GGA-PBEsol run on β-quartz GeO2 finished: volume per atom = 16.4 Å³ per atom; vs expt.: GeO2 (P42/mnm): volume 9.26 Å³/atom (diffraction)
DFT-LDA run on hexagonal Ge2Sb2Te5 [P-3m1] finished: volume per atom = 28.8 Å³ per atom
GGA-PBE run on GaAlNSb [P3m1] finished: N(E) within ~0.2 eV of EF = 0.273 states/eV per atom
SevenNet-l3i5 (machine-learned potential) run on ilmenite-type LiNbO3 [R-3] finished: volume per atom = 11.7 Å³ per atom; vs expt.: volume 11.26 Å³/atom (diffraction)
GGA-PBE run on Ti2Mo2CN [I-4m2], P = 3 GPa finished: N(E) within ~0.2 eV of EF = 0.834 states/eV per atom
MACE-MPA-0 (machine-learned potential) run on HfWO5 [Pm] finished: lowest zone-center optical phonon frequency (negative if imaginary) = -98.98 cm-1
DFT-LDA run on tetradymite-type Sb2SeTe2 [R-3m] (remark: without LO-TO splitting) finished: top zone-centre optical mode = 184 cm-1; vs expt.: highest zone-centre phonon 168 cm⁻¹ (rhombohedral tetradymite-type, 300 K, polarised micro-Raman)
SevenNet-l3i5 (machine-learned potential) run on GaAlNP [P3m1] finished: E_form = -0.44 eV per atom
PET-MAD-S 1.6 (machine-learned potential) run on ScAl3B2N6 [P3m1] finished: E_form = -1.15 eV per atom
HSE06@PBE run on ZrGeO4 [I-4m2] finished: calculated smallest direct gap = 5.364 eV
GGA-PBE run on TiPd3Al2 [P-3m1], using the TiNi3Al2 cell parameters finished: calculated VBM–CBM gap = 0.00 eV
PBE+U run on HfVO4 [P2_1/c] finished: largest single-site spin moment (m_max) = 1.024 μ_B